monoclinic BiCl3 (bismuth chloride) (space group C2/m) was studied in PBE+D3(BJ), where its lowest optical phonon at the zone centre (negative if imaginary) equals 29.11 cm⁻¹, its mean electronic relative permittivity equals 3.915 and its long-wavelength refractive index (mean over directions) equals 1.978.
In experiments on WSSe (R3m), the optical gap is 1.77 eV (film, 1 layer, 295 K, micro-photoluminescence peak). rhombohedral WSSe (space group R3m) was studied in GFN1-xTB (tight binding), where its theoretical band gap equals 1.5 eV.
tetragonal HfTiSi2O8 (space group I-4m2) was studied in LAK (remark: doubtful: it includes the strain energy of another functional's geometry), where its energy of formation equals -3.3 eV/atom.
Within GGA-PBEsol, rhombohedral TaVB2 (space group R-3m) (cell parameters taken from TaVC2) is found to have a theoretical band gap of 0.0 eV.
Within PBE+D3, LiSbSe2 (space group R-3m) is found to have an energy of formation of -0.7 eV/atom.
When unstrained Ni2SiO4 (Fd-3m) is measured, the volume is 9.30 Å³/atom (293 K, diffraction). nickel orthosilicate spinel (+1.2% isotropic strain within the (111) plane) was studied in MACE-MPA-0 (machine-learned potential), where its volume equals 10 Å³/atom.
Within r²SCAN+rVV10, BN (space group P-6m2) (+4.5% biaxial strain in the (0001) plane, other dimensions held) (remark: doubtful) is found to have a mean electron mass of 0.80 m_e.
rhombohedral V2CSi (space group R-3m) was studied in PET-MAD-S 1.6 (machine-learned potential), where its shear modulus (Hill average) equals 106.0 GPa, its Young's modulus (Hill average) equals 265.1 GPa, its elastic constant C11 equals 289.9 GPa, its elastic constant C12 equals 84.68 GPa, its elastic constant C13 equals 122.2 GPa and its elastic constant C33 equals 383.4 GPa.